Computed values

B3 BeSe
functional: PET-MAD-S 1.6 (machine-learned potential)
remark: without LO-TO splitting
highest-frequency Γ mode without LO–TO splitting: 504 cm-1
measured: BeSe (F-43m): highest zone-centre phonon = 501 cm⁻¹ (film, Raman scattering)

orthorhombic Ga1 La1 O3 (Imma)
functional: HSEsol
calculated minimum direct band gap: 5.292 eV
measured: Ga1 La1 O3 (orthorhombic perovskite, Pnma): band gap = 4.4 eV

8H-SiC (P6₃mc), +1.5% uniaxial strain along [11-20], other dimensions held
functional: r²SCAN
calculated band gap: 2.03 eV
measured: unstrained SiC (8H, P63mc): band gap = 2.86 eV (indirect, exciton gap)

monoclinic ordered In₀.₅GaAl₀.₅O₃ (Cm), +3% uniaxial strain along [010]
functional: HSE06@PBE
calculated minimum direct band gap: 3.930 eV

Ta3VO10 (Amm2), +1.5% shear strain between [001] and [100]
functional: GGA-PBE
remark: doubtful
directionally averaged hole effective mass (harmonic mean): 3.846 m_0

rhombohedral Ba2 La1 O6 Ta1 (R3̄)
functional: GGA-PBEsol
E_form: -3.14 eV per atom

tetragonal O6 Pb1 Sn1 Sr2 (P4/mmm)
functional: SevenNet-l3i5 (machine-learned potential)
remark: without LO-TO splitting
highest-frequency Γ mode without LO–TO splitting: 663 cm-1

trigonal As4 Cl4 P2 Pb3 (P3m1)
functional: rSCAN
average DOS within approximately ±0.4 eV of the Fermi level: 0.170 states/eV per atom

InBN2 (R3m)
functional: AM05
calculated band gap: 0.89 eV

tetragonal In2 Se4 Zn1 (I4̄), +2% biaxial strain in the (001) plane
functional: HSE06+D3(BJ)
calculated band gap: 1.95 eV
measured: unstrained In2 Se4 Zn1 (thiogallate, I-4): band gap = 1.74 eV (300 K, indirect, optical)

monoclinic ordered W₀.₅Mo₀.₅O₂ (Cm), at 3 GPa
functional: PBE+D3(BJ)
remark: doubtful
me*: 0.64 m_0

HfTiV2O8 (Imm2)
functional: DFT-LDA
cell length a: 6.425 Å
cell parameter along the b axis: 6.498 Å
length of lattice vector c: 5.897 Å
mass density: 6.154 g cm⁻³
mean distance to the closest neighbouring atom: 1.883 Å
shortest bond length from V to its first coordination sphere: 1.850 Å

LiV2O4 (Fd-3m), started as Imma
functional: vdW-DF
magnetic moment: 0.42 μB per atom

rhombohedral ordered Ge₀.₇Si₀.₃ (R3m)
functional: GGA-PBEsol
directionally averaged hole effective mass (harmonic mean): 0.093 m_0

SnSiO4 (Cmmm), -1% biaxial strain in the (001) plane
functional: SevenNet-l3i5 (machine-learned potential)
volume per atom: 10.0 Å3/atom

monoclinic ordered Sb₀.₅P₀.₅AsAl (Cm)
functional: HSE06@PBE
calculated minimum direct band gap: 1.504 eV

hexagonal Ga1 In1 O5 Zn2 (P6₃/mmc), +4.5% biaxial strain in the (0001) plane, other dimensions held
functional: GGA-PBE
mean distance to the closest neighbouring atom: 2.048 Å
shortest bond length from Zn to its first coordination sphere: 2.036 Å
longest Zn bond length in the first coordination shell: 2.102 Å

NbHfS3Te (P3m1), at 0.5 GPa
functional: r2SCAN+rVV10
average DOS within approximately ±0.2 eV of the Fermi level: 0.541 states/eV per atom

rhombohedral Bi1 Sb3 Se1 Te5 (R3m), +1% biaxial strain in the (0001) plane
functional: MACE-MPA-0+D3(BJ) (machine-learned potential)
volume per atom: 31.4 Å3/atom

AgInHf2O6 (P4/mmm)
functional: SCAN
volume per atom: 13.0 Å3/atom

tetragonal Be1 O4 Te1 (I4̄)
functional: GGA-PBEsol
remark: without LO-TO splitting
highest-frequency Γ mode without LO–TO splitting: 810 cm-1

rhombohedral ordered Sn₀.₈Ge₀.₂S₀.₆Te₀.₄ (R3m)
functional: HSE03
remark: doubtful: the gap is so narrow that the bands may be crossed or inverted
calculated band gap: 0.05 eV

rhombohedral Al1 Ga1 O3 (R3), +2% biaxial strain in the (0001) plane
functional: GGA-PBEsol
strain perpendicular to the (0001) plane: -1.127 %

orthorhombic Ge3 O8 Zr1 (C222), on the lattice of ZrTi3O8
functional: GGA-PBE
remark: doubtful
directionally averaged hole effective mass (harmonic mean): 3.625 m_0